{"formula": "HfOI₂", "sg": "R3m, no. 160", "case": "at a pressure of 1 GPa", "xc": "HSE06+D3", "calculated band gap [eV]": 1.9}
{"formula": "Mn₄Co₃Ni", "sg": "I4/mmm, no. 139", "xc": "HSE12s", "net moment [μB/atom]": 2.6}
{"formula": "LiFeF₆", "sg": "R3̄, no. 148", "xc": "MS1", "volume [Å³/atom]": 13}
{"formula": "IrGe", "sg": "P6₃/mmc, no. 194", "xc": "SCAN", "calculated band gap [eV]": 0.0, "experimental value": "IrGe (Pnma): band gap = 0 eV (a metal, no gap)"}
{"formula": "Pt₂NiAl₄", "sg": "R3̄m, no. 166", "xc": "DFT-PBEsol", "lowest optical phonon at the zone centre (negative if imaginary) [cm⁻¹]": 60.89}
{"formula": "U4Ir4TlIn", "sg": "P4/m", "case": "+0.75% biaxial strain in the (001) plane", "xc": "DFT-PBEsol", "strain normal to the (001) plane [%]": -0.972}
{"formula": "K₂Li₄UO₆", "sg": "P3̄m1, no. 164", "xc": "MACE-MPA-0 (machine-learned potential)", "volume [Å³/atom]": 14, "experimental value": "volume = 13.64 Å³/atom (diffraction)"}
{"formula": "TiWCoCu", "sg": "Pm, no. 6", "xc": "r2SCAN+rVV10", "density of states within about 0.2 eV of the Fermi level [states/eV per atom]": 0.519, "spin polarisation near the Fermi level [%]": 11.55, "largest spin moment on one atom [μB]": 1.211}
{"formula": "V5CrFe4", "sg": "P4/mmm", "xc": "PET-OMat-S (machine-learned potential)", "elastic constant C44 [GPa]": 71.56, "Poisson's ratio (Hill average)": 0.346, "longitudinal speed of sound in a polycrystal [km/s]": 6.358, "transverse speed of sound in a polycrystal [km/s]": 3.084, "elastic Debye temperature [K]": 451.1}
{"formula": "Sr4SeTe3", "sg": "Cmmm", "xc": "hybrid DFT (HSE06)", "remark": "doubtful", "mean electron mass [m_e]": 0.35}
{"formula": "Cs₂LiInCl₆", "sg": "Fm3̄m, no. 225", "xc": "optPBE-vdW", "remark": "doubtful", "hole mass (harmonic mean over directions) [m_e]": 1.497}
{"formula": "IrNi₄Ag₃", "sg": "P3m1, no. 156", "xc": "PET-OMat-S (machine-learned potential)", "energy of formation [eV/atom]": 0.2}
{"formula": "TiNiCuAl", "sg": "P-3m1", "xc": "PBEsol+DMFT", "largest lasting moment of a d shell in the paramagnet [μB]": 0.137, "largest instantaneous moment of a d shell [μB]": 1.637, "mass enhancement of the quasiparticles": 1.188}
{"formula": "Ba3SrNb2O9", "sg": "P-3m1", "case": "+6.75% shear strain between [0001] and [11-20]", "xc": "DFT-PBEsol", "hole mass (harmonic mean over directions) [m_e]": 1.750, "energy relative to the unstrained cell [meV/atom]": 11.93, "shear stress [GPa]": 3.688}
{"formula": "Cd₆S₂Se₃Te", "sg": "Pm, no. 6", "case": "uniaxial [001] strain of +0.8%", "xc": "DFT-PBEsol", "remark": "doubtful: the gap is so narrow that the bands may be inverted", "mean electron mass [m_e]": 0.06}
{"formula": "GdMnTiSn2", "sg": "I-4m2", "xc": "DFT-PBEsol", "remark": "not the ground state; doubtful", "volume [Å³/atom]": 21}
{"formula": "TiCo4Al3", "sg": "I4/mmm", "case": "at 9 GPa", "xc": "DFT (r2SCAN)", "change in volume [%]": -4.280}
{"formula": "ordered Ba₀.₅Sr₀.₅Zn", "sg": "R3m, no. 160", "xc": "DFT (r2SCAN)", "density of states within about 0.2 eV of the Fermi level [states/eV per atom]": 0.893, "mean Fermi velocity [10⁵ m/s]": 2.856, "shear modulus (Hill average) [GPa]": 6.29, "Young's modulus (Hill average) [GPa]": 16.72, "elastic constant C11 [GPa]": 36.89, "elastic constant C12 [GPa]": 15.85}
{"formula": "Ag₃Zn₂F₇", "sg": "I4/mmm, no. 139", "xc": "DFT-PBEsol", "volume [Å³/atom]": 13}
{"formula": "CsPbBr3", "sg": "I4/mcm", "xc": "SevenNet-0 (machine-learned potential)", "energy of formation [eV/atom]": -1.4}
{"formula": "Be₂Hf", "sg": "P6/mmm, no. 191", "case": "uniaxial [112̄0] strain of +0.75%", "xc": "DFT-PBEsol", "remark": "without LO-TO splitting", "top optical phonon [cm-1]": 628}
{"formula": "Nb₂BiS₆", "sg": "C2/m, no. 12", "case": "biaxial ε∥ = -1%, (001) plane", "xc": "hybrid DFT (HSE06)", "calculated band gap [eV]": 0.0}
{"formula": "boron monoselenide", "sg": "R3̄m, no. 166", "xc": "DFT (LDA)", "hole mass (harmonic mean over directions) [m_e]": 0.633}
{"formula": "Eu₂NiCuAs₂", "sg": "P6̄m2, no. 187", "xc": "rMS-RPBEl", "density of states within about 0.2 eV of the Fermi level [states/eV per atom]": 2.179, "spin polarisation near the Fermi level [%]": 92.61, "largest spin moment on one atom [μB]": 6.498}
{"formula": "Na2InBiI6", "sg": "R3", "xc": "DFT (LDA)", "calculated band gap [eV]": 1.7}
{"formula": "Pd₅PbAs", "sg": "P4/mmm, no. 123", "case": "biaxial ε∥ = -2.4%, (001) plane", "xc": "r2SCAN+rVV10", "reflectance at 589 nm [%]": 64.76, "refractive index at 589 nm": 3.085, "extinction coefficient at 589 nm": 4.281, "refractive index at 193 nm": 1.521, "extinction coefficient at 193 nm": 1.756}
{"formula": "Pt8Al", "sg": "I4/mmm", "xc": "MEAM (force field)", "bulk modulus [GPa]": 283}
{"formula": "Cu2TiSeTe2", "sg": "Cmc21", "xc": "SevenNet-0 (machine-learned potential)", "volume [Å³/atom]": 22}
{"formula": "Ru2Ag2Co", "sg": "R3m", "case": "spins 120° spiral", "xc": "DFT-PBEsol", "mean distance to the nearest neighbour [Å]": 2.614}
{"formula": "87R-silicon carbide", "case": "uniaxial [11̄00] strain of +1.5%", "xc": "DFT-PBEsol", "volume [Å³/atom]": 10, "experimental value": "unstrained SiC (R3m): volume = 10.35 Å³/atom (diffraction)"}
{"formula": "MgZn₂Cl₆", "sg": "C2/m, no. 12", "case": "biaxial ε∥ = -0.75%, (001) plane", "xc": "rVV10", "energy relative to the unstrained cell [meV/atom]": 0.465, "mean in-plane stress, positive in tension [GPa]": -0.429}
{"formula": "YbScRh₂Te₂", "sg": "P4̄m2, no. 115", "case": "+1% (001) biaxial strain, out-of-plane dimension fixed", "xc": "hybrid DFT (HSE06)", "density of states within about 0.2 eV of the Fermi level [states/eV per atom]": 0.382}